1. Ni2In3 (space group P-3m1, No. 164): r²SCAN+SOC volume 18 Å³ per atom [expt.: volume 17.65 Å³/atom (diffraction)]
2. ordered Y2Zr0.5Ti0.5Zn3 (space group C2/m, No. 12): r²SCAN (remark: doubtful: two programs disagree under PBEsol) mean distance to the nearest neighbour 2.938 Å, mean distance from the Ti site to its 8 nearest neighbours 2.993 Å
3. 1T-HfS2 (space group P-3m1, No. 164), +1% uniaxial strain parallel to [1-100]: QSGW theoretical smallest direct gap 3.210 eV
4. YLuSi2O7 (space group C2, No. 5): HSE06+BSE (remark: doubtful) binding energy of the lowest direct exciton 1.203 eV, refractive index at 589 nm with excitons 1.843
5. chalcopyrite MgGeAs2: MACE-MPA-0 (machine-learned potential) highest zone-centre vibration of the computed cell 280.4 cm⁻¹
6. MgYNO (space group Pmc21): GGA-PBEsol shear modulus (Hill average) 42.26 GPa, Young's modulus (Hill average) 113.2 GPa, Poisson's ratio (Hill average) 0.339, longitudinal speed of sound in a polycrystal 6.439 km/s, transverse speed of sound in a polycrystal 3.178 km/s
7. CuGe2Sb2As (space group Cm, No. 8): r²SCAN+SOC (remark: doubtful: it includes the strain energy of another functional's geometry) energy of mixing from CuGe2As3 and CuGe2Sb3 in the Imm2 structure -5.206 meV/atom
8. SrPbSb2O4Cl2 (space group Amm2, No. 38): evGW0@r²SCAN theoretical smallest direct gap 4.260 eV
9. WSeTe (space group Pm, No. 6): r²SCAN+D3(BJ) energy of formation -0.3 eV per atom
10. Sc2TiNbGe2 (space group P-4m2, No. 115): r²SCAN density of states within about 0.2 eV of the Fermi level 0.738 states/eV per atom
11. ZrNbGe2Sb2 (space group P4mm, No. 99), (001) in-plane biaxial strain of -1%: HSE density of states within about 0.2 eV of the Fermi level 0.223 states/eV per atom, energy relative to the unstrained cell 3.281 meV/atom, mean in-plane stress, positive in tension -2.679 GPa
12. Ba2In2O5 (space group Ima2, No. 46), -1.2% uniaxial strain parallel to [100]: r²SCAN lowest optical phonon at the zone centre (negative if imaginary) 79.23 cm⁻¹, mean electronic relative permittivity 4.160, long-wavelength refractive index (mean over directions) 2.039
13. Pd5SnSe2 (space group I4/mmm, No. 139), (001) in-plane biaxial strain of +3%: optB88-vdW density of states within about 0.2 eV of the Fermi level 0.522 states/eV per atom
14. Ba4PTe2I (space group I4/mmm): PET-OMAD-S (machine-learned potential) lowest optical phonon at the zone centre (negative if imaginary) 29.98 cm⁻¹
15. Zr2GeSi2 (space group C2/c, No. 15): GGA-PBEsol bulk modulus 131 GPa
16. CsAuCaTe2 (space group Cmme, No. 67): r²SCAN mean electron mass 0.62 electron masses